TaCo2Ga (Fm-3m) / PET-OMat-S (machine-learned potential) / volume 13.2 Å³ per atom; vs measured: volume = 12.99 Å³/atom (diffraction)
hexagonal ScZn₂ (P6/mmm), -3% (0001) biaxial strain, out-of-plane dimension fixed / LDA / calculated band gap 0.00 eV
CsKBi2O4 (C2) / HSE06+BSE / binding energy of the lowest direct exciton 0.751 eV
rhombohedral Ga₂NP (R3m) / PBEsol / volume 15.5 Å³ per atom